| crystal | symmetry | case | measured | method | computed band gap [eV] |
|---|---|---|---|---|---|
| Ge₈Si₇C | Cm | at p = 2 GPa | - | GFN1-xTB (tight binding) | 0.00 |
| ordered GeS₀.₅Se₀.₅ | Pmn2₁ | - | GeS0.5Se0.5 (alloy, Pnma): band gap 1.28 eV (optical absorption) | GW (G₀W₀@PBE) | 1.38 |
| CrN | P6̄m2 | - | - | MS2 | 0.00 |
| KHgSb | P6₃/mmc | - | band gap 0.2 eV (roughly, an indirect gap, at 10 K, by angle-resolved photoemission, on a single crystal) | HSE06 hybrid DFT | 0.00 |
| SrZrO3 | Pm-3m | on the lattice of SrRuO3 | - | WC | 3.48 |
| alpha-quartz SiO₂ | P3₂21 | under biaxial strain of +2.4% in the (101̄0) plane | unstrained SiO2 (quartz, P3121): band gap 9.0 eV (approximate) | HSE06@PBE | 7.28 |
| RbF | - | sheet | - | HSE06@PBE | 6.62 |
| Ge3Si3N8 | Pm | +0.5% uniaxial strain along [001] | - | GGA-PBEsol | 3.13 |
| GaAl₅N₆ | R3 | - | - | GW (G₀W₀@PBE) | 5.14 |
| CuAu-ordered CuInSe₂ | - | at p = 1.5 GPa | CuInSe2 (I-42d) at ambient pressure: band gap 1.04 eV (298 K) | GGA-PBEsol | 0.00 |
| Li₂ZnAl | Fm3̄m | - | - | GGA-PBE | 0.00 |
| Fe2CoPd | P-6m2 | - | - | rSCAN | 0.00 |
| α-Ga2O3 | R-3c | - | band gap 5.1 eV (α, corundum) | GGA-PBEsol | 2.67 |
| CsAgO | I4/mmm | started as I-4m2 | - | HSE06@PBE | 2.90 |
| ordered MgSi₀.₅Ge₀.₅O₃ | Cm | +3.38% shear, axes [010] and [100] | - | revPBE+D3(BJ) | 3.60 |
| CuAu-ordered GaP₀.₅As₀.₅ | - | under biaxial strain of +0.8% in the (001) plane | unstrained GaP0.5As0.5 (alloy, F-43m): band gap 2.05 eV | HSE06@PBE | 1.47 |
| Ga5AlN6 | P3m1 | +1.2% biaxial strain in the (0001) plane | - | GW (G₀W₀@PBE) | 3.22 |
| TiO₂ | P4₂/nmc | at the lattice parameters of HfO₂ | unstrained TiO2 (phase not stated): band gap 3.2 eV (pure) | HSEsol | 3.17 |
| ordered Hg₀.₅Zn₀.₅S₀.₅Se₀.₅ | R3m | at p = 4 GPa | - | GGA-PBE | 0.00 |
| LiNbO₃ | P4mm | - | LiNbO3 (trigonal, R3c): band gap 4.2 eV (single crystal) | GGA-PBE | 2.09 |
| Ge₂Sc₂Te₅ | P3̄m1 | under biaxial strain of -1% in the (0001) plane | - | r2SCAN meta-GGA | 0.62 |
| vacancy-ordered double perovskite Cs₂SnCl₆ | - | under biaxial strain of +1% in the (001) plane | unstrained Cs2SnCl6 (vacancy-ordered double perovskite, Fm-3m): band gap 3.9 eV | PBE+D3(BJ) | 2.64 |
| zinc blende GaAs | - | - | band gap 1.43 eV (bulk) | HSE06 hybrid DFT | 0.92 |
| Sc5InN6 | Cmmm | -0.75% biaxial strain in the (100) plane | - | optB88-vdW | 0.41 |